Computed values

Compound, Symmetry, Theory, Result, experiment
beta-TaNO, P21/c, GGA-PBE, "unit-cell edge length a 4.998 angstrom; lattice parameter b 5.057 angstrom; unit-cell parameter c 5.217 angstrom; density 10.78 g/cc; average distance from each atom to its closest neighbor 2.031 angstrom; ∠(a, c) of the conventional cell 99.67 deg", "a = 4.967, b = 5.035, c = 5.183 Å (baddeleyite (monoclinic), 300 K, powder XRD, on the paper's own axes)"
InGaTeS, R3m, PBE+D3(BJ), unit-cell edge length a 4.009 angstrom; unit-cell parameter c 23.99 angstrom; density 5.136 g/cc; average distance from each atom to its closest neighbor 2.591 angstrom; average distance d_avg from S to the 3 nearest atoms 2.477 angstrom; average distance d_avg from Te to the 3 nearest atoms 2.788 angstrom, -